Simulation summary

- rock-salt RbBr (Fm-3m): r2SCAN elastic tensor component C33 34.4 GPa, elastic tensor component C44 4.0 GPa, elastic tensor component C66 4.0 GPa; vs lab value: C44 3.84 GPa (300 K)
- GdRh (Pm-3m): HSE06 unit-cell parameter a 3.457 Å; vs lab value: a = 3.44 Å (CsCl type)
- KIO4 (I41/a): r2SCAN0 enthalpy of formation -0.67 eV per atom; vs lab value: formation enthalpy -467.2 kJ/mol, or -0.807 eV/atom (298 K)
- spinel cadmium chromite (Fd3̄m): PBEsol highest Γ-point phonon frequency including LO-TO splitting 663 cm⁻¹
- wurtzite cadmium selenide: rev-vdW-DF2 compression modulus 48 GPa; vs lab value: bulk modulus 55 GPa
- chromium(II) chloride (Pnnm): MS2 average volume per atom 23.7 Å³ per atom; vs lab value: volume 22.88 Å³/atom (diffraction)
- γ'-molybdenum monocarbide: LAK enthalpy of formation 0.18 eV per atom; vs lab value: MoC (phase not stated): formation enthalpy -2 kcal/mol (298 K)
- NaV₂O₅ (Pmmn): r2SCAN+D3 unit-cell parameter a 3.587 Å, unit-cell parameter b 11.219 Å, lattice parameter c 4.677 Å; vs lab value: a = 3.611 Å (X-ray diffraction, on the paper's own axes)
- trirutile cobalt tantalate: RPBE local spin moment on Co 2.52 Bohr magnetons
- rhombohedral chromium tribromide: r2SCAN+U+rVV10 local spin moment on Cr 2.91 Bohr magnetons; vs lab value: ordered moment 2.83 μB (rhombohedral BiI3 type, for Cr, polarized neutron diffraction)
- NaCl-type barium selenide: r2SCAN+rVV10 compression modulus 41 GPa; vs lab value: bulk modulus 43 GPa (high-pressure x-ray diffraction)
- BaNd₂Ti₃O₁₀ (P2₁/m): LDA (remark: it relaxed far from the starting structure; of the electrons alone, at long wavelengths) n 2.33, Δn 0.103
- zircon-type scandium phosphate: rVV10 (remark: without LO-TO splitting) highest Γ-point phonon frequency 1013 cm⁻¹
- reedmergnerite (NaSi₃BO₈): vdW-DF2 average volume per atom 11.8 Å³ per atom; vs lab value: volume 11.33 Å³/atom (diffraction)
- YbIn3 (Pm-3m): rVV10 sound velocity, longitudinal 3.00 km s⁻¹, transverse acoustic velocity 1.73 km s⁻¹, θ_Debye 193 K
- tetragonal PbTiO3 (P4mm), on the r2SCAN structure: DD-r2SCANH with spin-orbit coupling calculated smallest direct gap 4.19 eV
- BaZnF4 (Cmc21): LAK elastic tensor component C33 89.3 GPa, elastic tensor component C44 23.4 GPa, elastic tensor component C66 29.4 GPa
- MAX-phase Ti₂GaN: r2SCAN+rVV10 average volume per atom 12.8 Å³ per atom
- cubic Laves phase NbCr₂: LAK effective isotropic shear modulus μ 80.9 GPa, aggregate Young's modulus 196 GPa, isotropic Poisson's ratio 0.208, elastic tensor component C11 220 GPa, elastic tensor component C12 57.5 GPa, elastic tensor component C13 57.5 GPa; vs lab value: shear modulus 79.6 GPa (experiment quoted from Chu et al. 1995), Young's modulus 220 GPa (Laves, 298 K, approximate value), Poisson's ratio 0.34 (experiment quoted from Chu et al. 1995)
- cubic cobalt diselenide (Pa3̄): MS2 unit-cell parameter a 5.847 Å; vs lab value: a = 5.85 Å (C2 (pyrite type))
- strontianite (strontium carbonate): HSE06 calculated energy gap 6.47 eV
- Tm₂ZnS₄ (Pnma): B3LYP unit-cell parameter a 13.501 Å, unit-cell parameter b 7.849 Å, lattice parameter c 6.347 Å; vs lab value: a = 13.308, b = 7.769, c = 6.285 Å (diffraction, on the paper's own axes)
- BaCuB2O5 (C2): r2SCAN+D3, with HSE06's ε∞ ε(0) 7.3; vs lab value: static permittivity 7.3 (ceramic, microwave frequency)
- rock-salt sodium bromide (Fm3̄m): vdW-DF3-opt2 compression modulus 23 GPa; vs lab value: bulk modulus 19.9 GPa (rocksalt, 293 K)